Simulation summary

Crystal; Space group; Case; Functional; Volume [Å³ per atom]; lab value
tetragonal AlInSb2; No. 122; -; HSE06; 32.0; -
cubic AlGaF6; No. 225; -; r2SCAN; 12.4; -
hexagonal Be3Tc; No. 194; -; r2SCAN; 9.5; -
cubic Ti4Pd3CaO12; No. 204; -; r2SCAN; 10.5; volume 10.54 Å³/atom (300 K, diffraction)
tetragonal ZnMgO2; No. 141; -; HSE06; 9.5; -
MoFe17NiAs10; P2; -; r2SCAN; 14.2; -
NaTa9Bi2; P4/mmm; -; r2SCAN; 20.3; -
hexagonal InNb3C2; No. 194; -; r2SCAN; 14.2; -
TlBe31PTe31; Cm; -; r2SCAN; 22.9; -
RbZr4O2N3; P63/mmc; -; r2SCAN; 13.3; -
triclinic Zr7AuSr16O32; No. 2; -; PBEsol; 15.1; -
tetragonal Sc4AsS3; No. 139; -; r2SCAN+rVV10; 18.2; -
orthorhombic In4AsP3; No. 38; -; r2SCAN+rVV10; 26.1; -
tetragonal WAlO4; No. 113; -; r2SCAN+U; 10.0; WAlO4 (C2/m): volume 9.78 Å³/atom (diffraction)
rhombohedral Ga2LiTe4; No. 166; without spin polarization; r2SCAN+rVV10; 29.4; -
orthorhombic Pd2AsP2Se; No. 18; -; r2SCAN; 18.5; -
Sc4NiAu3Pb4; P-43m; -; r2SCAN; 22.8; -
Cd23PtSe24; C2/m; -; HSE06; 23.7; -
rhombohedral Ni3Sc; No. 166; -; r2SCAN; 12.9; -
hexagonal WKO3F; No. 174; -; r2SCAN; 16.0; -
hexagonal AlNiLa3O7; No. 173; -; r2SCAN+U; 13.8; -
cubic Co3Bi3O11; No. 201; -; r2SCAN; 10.6; -
rhombohedral CdAc3P3Te; No. 160; -; r2SCANh; 31.9; -
orthorhombic LuLaSe3; No. 63; -; r2SCAN+rVV10; 26.5; -
hexagonal AlCoO3; No. 194; without spin polarization; r2SCAN; 8.9; -
trigonal Sn7PbCs8I8O48; No. 149; -; r2SCANh; 18.4; -
MnSi2; Fddd; -; r2SCAN; 11.6; -
monoclinic Fe3NiZn2O8; No. 12; -; r2SCAN+U; 10.6; -
rhombohedral Mo3Nb2O14; No. 166; -; HSE06; 15.5; -
monoclinic V3RbO8; No. 11; -; r2SCAN+rVV10; 13.3; -
monoclinic AgTa3; No. 12; -; PBEsol; 17.4; -
Ta4Pt3Te6S8; P-3; -; r2SCAN; 23.6; -